First-principles data

| compound | space group | system | functional | remark | result | measured |
|---|---|---|---|---|---|---|
| MgTe | P-3m1 | - | PBE0 | - | calculated smallest direct gap 3.341 eV | MgTe (zincblende, F-43m): band gap = 3.4 eV (direct, low temperature) |
| K2PtP2 | Cmcm | - | optPBE-vdW | without LO-TO splitting | highest zone-center phonon 470 cm⁻¹ | - |
| LaZnGa2Al4 | P4/mmm | - | optB86b-vdW | - | density of states within about 0.2 eV of the Fermi level 0.350 states/eV per atom | - |
| BC8 elemental silicon | - | -1% (111) biaxial strain | DFT (LDA) | - | volume 17.5 Å³ per atom | unstrained Si (Ia-3): volume = 18.26 Å³/atom (diffraction) |
| ZrNbSe4 | I-4m2 | -0.5% axial strain in the [001] direction | DFT-PBEsol | - | lattice constant a 5.178 Å; lattice constant c 10.10 Å; density 6.135 g/cm³; mean distance to the nearest neighbour 2.592 Å; shortest distance from Nb to its first shell of neighbours 2.593 Å; longest distance from Nb to its first shell of neighbours 2.612 Å | - |
| HfTaRh2 | P-1 | - | optB88-vdW | doubtful: it includes the strain energy of another functional's geometry | energy of mixing from TaRh and HfRh in the P21/m structure 26.59 meV/atom | - |
| BaIrRhP2 | I-4m2 | - | DFT-PBEsol | - | density of states within about 0.2 eV of the Fermi level 0.521 states/eV per atom; shear modulus (Hill average) 56.39 GPa; Young's modulus (Hill average) 143.5 GPa; elastic constant C11 227.4 GPa; elastic constant C12 102.9 GPa; elastic constant C13 55.71 GPa | - |
| CaAg2InS4 | I-42m | - | DFT-PBEsol | without LO-TO splitting | highest zone-center phonon 315 cm⁻¹ | - |